Y₅LuTa₂O₁₄ (C2/m) / PBEsol / density: 7.105 g/cm³ / mean distance to the nearest neighbour: 2.079 Å / lattice constant a: 7.239 Å / lattice constant b: 10.49 Å / lattice constant c: 7.422 Å / β of the conventional cell: 90.02 °
La₂Mn₂O₃Se₂ (I4/mmm) / r2SCAN / net moment: 0.0 μB per atom
GdMoRe3Si2 (Pnnm) / PBE+U / net moment: 1.0 μB per atom
In₂GaSb₃ (I4̄m2) / PBE+D3(BJ) (remark: doubtful) / shear modulus (Hill average): 20.85 GPa / Young's modulus (Hill average): 53.94 GPa / elastic constant C11: 74.31 GPa / elastic constant C12: 22.18 GPa / elastic constant C13: 33.90 GPa / elastic constant C33: 63.17 GPa
cubic MoC / PW91+SOC / calculated band gap: 0.0 eV [experimental value: band gap 0 eV (NaCl type, a metal, no gap)]
AgTlTe₂ (I4̄m2) / PBEsol / energy of formation: 0.0 eV per atom [experimental value: formation enthalpy -71.51 kJ/mol (298 K, EMF)]
KLaZr₂Se₆ (P4/mmm), at 4.5 GPa / PBEsol / volume: 26 Å³ per atom
WSSe (P6̄m2), (0001) plane strained biaxially by +1% / PBE+D3(BJ) / lattice constant a: 3.245 Å / lattice constant c: 12.41 Å / density: 8.656 g/cm³ / mean distance to the nearest neighbour: 2.478 Å / shortest distance from Se to its first shell of neighbours: 2.528 Å / longest distance from Se to its first shell of neighbours: 2.528 Å
P2S3 (Pnma) / PBE+D3(BJ) / mean electron mass: 0.35 electron masses
W₂Mo₂S₅Te₃ (Cm), (010) plane strained biaxially by -1.5% / PBE+D3(BJ) / lattice constant a: 15.62 Å / lattice constant b: 3.298 Å / lattice constant c: 11.07 Å / density: 7.529 g/cm³ / mean distance to the nearest neighbour: 2.466 Å / shortest distance from Mo to its first shell of neighbours: 2.390 Å
MnZnSe₂ (R3m) / PBE (remark: not the ground state) / largest spin moment on one atom: 4.221 μB
LaYTi₂O₆ (P4/mmm) / SevenNet-0 (machine-learned potential) (remark: without LO-TO splitting) / top optical phonon: 664 cm⁻¹